| Formula | Space group | System | Method | Remark | Result | experiment |
|---|---|---|---|---|---|---|
| AlAs2In3Sb2 | C2, no. 5 | -1.6% (100) biaxial strain | HSE06 | - | calculated E_g 0.7 eV | - |
| In2AlAs2Sb | P3m1 | at 3 GPa | LDA | - | cell volume per atom 26 A^3/atom | - |
| As4Cd2NbSb | Pmm2, no. 25 | - | r2SCAN | - | formation energy from the elements -0.1 eV per atom | - |
| ordered Ga0.5Al0.5Sb | P-4m2, no. 115 | - | PBEsol | doubtful | one-third of the trace of the high-frequency dielectric tensor 16.61; direction-averaged n(0) 4.075 | - |
| hexagonal CdTe | P63mc, no. 186 | - | LDA | - | harmonic average of the effective mass of holes over crystal directions 0.143 m_0 | CdTe (F-43m): hole mass 0.72 mₑ (of the heavy hole) |
| 3C-CSi | F-43m, no. 216 | - | PBE | - | energy difference ΔE with respect to the P3m1 phase -227.0 meV per atom | - |
| ordered CdSe0.5S0.5 | Pmn21, no. 31 | +1% (001) biaxial strain | PBE | without LO-TO splitting | maximum zone-center phonon frequency (no LO-TO splitting) 260 cm⁻¹ | - |
| R8 Ge | - | under 2.5 GPa pressure | PBE | - | density of electronic states g(E) within roughly 0.2 eV on either side of the Fermi level 0.132 states/eV per atom | - |
| Bi2PbSnO6 | P4/mmm | - | SevenNet-l3i5 (machine-learned potential) | without LO-TO splitting | maximum zone-center phonon frequency (no LO-TO splitting) 610 cm⁻¹ | - |
| ordered Mg0.5Zn0.5O | R-3m, no. 166 | +2% biaxial strain in (0001), no Poisson relaxation | mBJ | - | calculated E_g 3.7 eV | Mg0.5Zn0.5O (alloy, P63mc): band gap 4.5 eV (film) |
| Bi2TiAlO6 | P4/mmm | - | PBE | - | formation energy from the elements -2.0 eV per atom | - |
| CuAu-I ordered GaInAs2 | P-4m2 | - | PET-OMAD-S (machine-learned potential) | - | cell volume per atom 25 A^3/atom | - |